{"formula": "HfZr3STe7", "sg": "P3m1", "case": "at 1.5 GPa", "xc": "r²SCAN+rVV10", "density of states within about 0.4 eV of the Fermi level [states/eV per atom]": 0.274}
{"formula": "GeSb₄S₇", "sg": "P-3m1", "case": "+1.5% biaxial strain in the (0001) plane, other dimensions held", "xc": "r²SCAN+rVV10", "mean electron effective mass [electron masses]": 0.24}
{"formula": "Ba₂Cu₂Cr₂TeS₅", "sg": "Pm", "xc": "r²SCAN", "net magnetic moment [μB per atom]": 0.5}
{"formula": "Rh₄Cu₃Ag₂", "sg": "Imm2", "xc": "r²SCAN", "density of states within about 0.2 eV of the Fermi level [states/eV per atom]": 1.141}
{"formula": "cadmium(II) selenide", "sg": "R-3m", "experiment": "CdSe (P63mc): hole mass 0.6 m_e", "xc": "MVS", "hole mass (harmonic mean over directions) [m_e]": 0.719}
{"formula": "BiGa2AlN4", "sg": "I-4", "xc": "r²SCAN-L", "hole mass (harmonic mean over directions) [m_e]": 1.262}
{"formula": "YScTe", "sg": "P4/nmm", "xc": "DFT-LDA", "formation energy [eV per atom]": -1.0}
{"formula": "PbZnTe₂", "sg": "P3m1", "xc": "PET-OMat-S (machine-learned potential)", "volume [Å³ per atom]": 37}
{"formula": "ZrPd₅Ga", "sg": "P4/mmm", "xc": "r²SCAN+SOC", "density of states within about 0.2 eV of the Fermi level [states/eV per atom]": 0.165}
{"formula": "Sc₇Ni₂Te₂", "sg": "Imm2", "xc": "r²SCAN", "density of states within about 0.4 eV of the Fermi level [states/eV per atom]": 0.837}
{"formula": "E-phase TiNiSi", "experiment": "volume 13.19 Å³/atom (diffraction)", "xc": "r²SCAN", "volume [Å³ per atom]": 13}
{"formula": "URh₂Si₂", "sg": "Fmmm", "case": "+2.25% biaxial strain in the (110) plane", "xc": "TM", "net magnetic moment [μB per atom]": 0.0}
{"formula": "dicopper telluride", "sg": "P2₁/c", "experiment": "Cu2Te (phase not stated): density 7.27 g/cm³", "xc": "r²SCAN+D3(BJ)", "density [g/cm³]": 8.177, "mean distance to the nearest neighbour [Å]": 2.570, "lattice constant a [Å]": 7.179, "lattice constant b [Å]": 4.146, "lattice constant c [Å]": 8.109, "β of the conventional cell [°]": 121.0}
{"formula": "Pb₂Ti₂O₅", "sg": "Pmmm", "xc": "MACE-MPA-0 (machine-learned potential)", "remark": "without LO-TO splitting", "highest zone-center phonon frequency [cm⁻¹]": 509}
{"formula": "WMo5N3", "sg": "P3m1", "case": "+3% biaxial strain in the (0001) plane", "xc": "r²SCAN", "volume [Å³ per atom]": 12}
{"formula": "UAgCu₄", "sg": "F-43m", "xc": "HSE", "remark": "not the ground state", "density of states within about 0.2 eV of the Fermi level [states/eV per atom]": 1.172, "spin polarisation near the Fermi level [%]": 63.69, "largest spin moment on one atom [μB]": 2.149}
{"formula": "Cu₂HgTiS₄", "sg": "I-42m", "case": "+0.75% uniaxial strain along [100]", "xc": "r²SCAN", "volume [Å³ per atom]": 20}
{"formula": "SeBr₃", "sg": "Cm", "xc": "sX-LDA", "calculated band gap [eV]": 2.0}
{"formula": "MgHg₄S₂Se₃", "sg": "Imm2", "xc": "r²SCAN", "formation energy [eV per atom]": -0.5}
{"formula": "chalcopyrite zinc tin diphosphide", "case": "+3% biaxial strain in the (110) plane", "experiment": "unstrained ZnSnP2 (I-42d): band gap 1.45 eV (298 K)", "xc": "r²SCAN", "calculated smallest direct gap [eV]": 0.783}
{"formula": "Ta₃Os", "sg": "Pm-3n", "case": "+0.75% uniaxial strain along [110]", "xc": "MACE-MPA-0 (machine-learned potential)", "energy relative to the unstrained cell [meV/atom]": 0.615, "uniaxial stress, positive in tension [GPa]": 1.546}
{"formula": "ScAg₅As", "sg": "P4/mmm", "xc": "GGA-PBEsol", "elastic constant C33 [GPa]": 113.9, "elastic constant C44 [GPa]": 30.62, "Poisson's ratio (Hill average)": 0.388, "longitudinal speed of sound in a polycrystal [km/s]": 3.869, "transverse speed of sound in a polycrystal [km/s]": 1.653, "elastic Debye temperature [K]": 209.8}
{"formula": "Pd₂Cu₂Sn", "sg": "C2/m", "case": "+3% biaxial strain in the (001) plane", "xc": "GGA-PBEsol", "density of states within about 0.2 eV of the Fermi level [states/eV per atom]": 0.397, "energy relative to the unstrained cell [meV/atom]": 7.593, "mean in-plane stress, positive in tension [GPa]": 3.051}
{"formula": "InGa6As5P2", "sg": "Imm2", "xc": "PET-MAD-S 1.6 (machine-learned potential)", "lowest optical phonon at the zone centre (negative if imaginary) [cm⁻¹]": 45.62}
{"formula": "C₃H₃N₇S₃", "sg": "P-1", "xc": "r²SCAN+rVV10", "remark": "doubtful", "mean electron effective mass [electron masses]": 1.38}
{"formula": "Sc₂Bi₂TeSe", "sg": "P4mm", "case": "+1% biaxial strain in the (100) plane", "xc": "r²SCAN+rVV10", "volume [Å³ per atom]": 26}
{"formula": "MgHg₃S₂Se₂", "sg": "R3m", "case": "-2% biaxial strain in the (0001) plane", "xc": "r²SCAN", "volume [Å³ per atom]": 26}
{"formula": "tetragonal copper cadmium germanium selenide", "case": "-1.5% biaxial strain in the (100) plane", "xc": "SOGGA", "volume [Å³ per atom]": 22}
{"formula": "BaNaBiS₃", "sg": "P2₁/m", "case": "on the lattice of BaAgBiS3", "xc": "r²SCAN", "mean distance to the nearest neighbour [Å]": 2.757, "mean distance from the Na site to its 6 nearest neighbours [Å]": 2.740}
{"formula": "Co₅Cu₂Al₇", "sg": "P4/mmm", "xc": "r²SCAN", "remark": "doubtful: it includes the strain energy of another functional's geometry", "formation energy [eV per atom]": -0.5}
{"formula": "brannerite-type zinc metavanadate", "sg": "C2/m", "xc": "DFT-LDA", "remark": "doubtful", "mean electron effective mass [electron masses]": 2.41}
{"formula": "Mg₂FePtO₆", "sg": "R-3", "xc": "r²SCAN", "net magnetic moment [μB per atom]": 0.4}